According to r²SCANh, Cd₄CuAg₇Si₄S₁₆ (I-4) has an average volume per atom of 21.8 Å3/atom. According to an optimally tuned hybrid (PBE-based), Mg₂BaO₃ (Immm) has a tuned short-range Hartree–Fock exchange fraction of 27.4 % and a spread of the WF selected for tuning of 1.53 Å². According to r2SCAN, Al₈Mn₄Nd (I4/mmm) has a shear modulus of 78 GPa and an E-modulus of 182 GPa. At the r²SCAN+rVV10 level, Ag2Ga2TeSe3 (C2) shows a D_calc of 5.77 g/cm^3, an energy above the lowest-energy combination of other phases of 10 meV atom⁻¹ and an energy of cohesion of 3.31 eV per atom. According to r2SCAN, NbGe (Pnma) has a shear modulus of 47 GPa and an E-modulus of 129 GPa. At the r2SCAN level, BiZr₃Te (P4/nmm) shows a computed VBM–CBM gap of 0.00 eV. According to r2SCAN, the (110) surface of PrIO5 (C2/c) (remark: may be polar) has a surface energy of 0.88 J/m². According to r2SCAN, IrBa₃O₆ (C2/m) has an average volume per atom of 16.8 Å3/atom. At the r²SCAN+rVV10 level, Bi₁₀Ca₂O₁₇ (P1) shows a compression modulus of 41 GPa. According to r²SCAN+rVV10, ZrSc₄O (C2/m) has a ΔH_f of -1.02 eV per atom. According to r2SCAN, the (20-21) surface of In₂Pt₃Ba (P6/mmm) has a work function φ of 3.47 eV. According to r²SCAN+rVV10, the (211) surface of Os₂TaTi (Fm-3m) has a surface energy of 3.18 J/m². According to a hydrogen-like model (on r²SCAN's band mass), a N vacancy in HfBaN₂ (P4/nmm) (remark: a hydrogen-like estimate) has a donor depth below E_c of 0.01 eV. According to r2SCAN, Ir₄ThLu (F-43m) has a mean E_vac for a set of vacancies of 1.47 eV. According to r²SCANh, Mo₈Zr₃HfO₃₂ (C2) has an average volume per atom of 12.9 Å3/atom. According to r²SCANh, Al₂₄In₇ScP₃₂ (P-43m) has a computed VBM–CBM gap of 2.46 eV. Measurements on InVO4 (Cmcm) find a volume of 13.53 Å³/atom (diffraction). At the r²SCAN+U level, indium vanadate (Cmcm) shows an average volume per atom of 13.6 Å3/atom. When TiO2 (phase not stated) is measured, the band gap is 3.0 eV (bulk). At the HSE06 level, titania (P-3m1) shows a computed VBM–CBM gap of 4.33 eV. At the r2SCAN level, CuIn7Ga8Al16O48 (C2) (remark: the magnetic order is undecided) shows a magnetization M of 0.03 Bohr magnetons per atom. According to r2SCAN, the (110) surface of suolunite (Ca₂Si₂O₅(OH)₂·H₂O) (Fdd2) has an IP of 5.34 eV. At the r2SCAN level, Sn₇TiO₁₆ (Immm) shows a compression modulus of 210 GPa. At the HSE06 level, PtRb₂As₂ (Cmcm) shows a computed VBM–CBM gap of 1.18 eV. At the r2SCAN level, Sn₄Cu₄Dy₃ (Immm) shows a compression modulus of 91 GPa. Experimentally, NaFeF3 (Pnma) has an ordered moment of 4.25 μB (for Fe, at 2 K, by neutron diffraction, on a powder). According to r²SCAN+U, orthorhombic perovskite sodium iron trifluoride has a highest magnetic moment on any atom of 3.44 μ_B, a saturation magnetic polarisation J_s of 0.00 T and an energy by which FM order is favored over the best competing order of -26 meV per magnetic atom. According to r2SCAN, GaRh₄Si₃ (Pm) has a magnetization M of 0.00 Bohr magnetons per atom. According to r2SCAN, HfSi2O6 (C2/c) has a shear modulus of 56 GPa and an E-modulus of 139 GPa. According to r2SCAN, Co₂Fe₈Ge (C2/m) has a highest magnetic moment on any atom of 2.90 μ_B, a saturation magnetic polarisation J_s of 2.21 T, a magnitude of the spin polarization at the Fermi level of 38 % and an energy by which FM order is favored over the best competing order of 117 meV per magnetic atom. At the r²SCAN+rVV10 level, the (11-24) surface of BiAgSr (P6₃/mmc) shows a surface energy of 0.74 J/m². At the r²SCAN+rVV10 level, the (100) surface of pyrochlore lanthanum zirconate shows an E_vac − E_VBM (semilocal DFT) of 2.75 eV and a semi-local DFT electron affinity (EA) of -1.76 eV. At the r²SCAN+rVV10 level, CeThSi (I4/mmm) shows a proportion of the equilibrium crystal habit covered by {001} faces of 21.7 %. According to r2SCAN, Cu₄BaO₄ (P4/nbm) (remark: the magnetic order is undecided) has a magnetization M of 0.22 Bohr magnetons per atom. At the r2SCAN level, AuSn3Se2 (I4/mmm) (remark: with spin-orbit coupling) shows an energy above the lowest-energy combination of other phases of 54 meV atom⁻¹.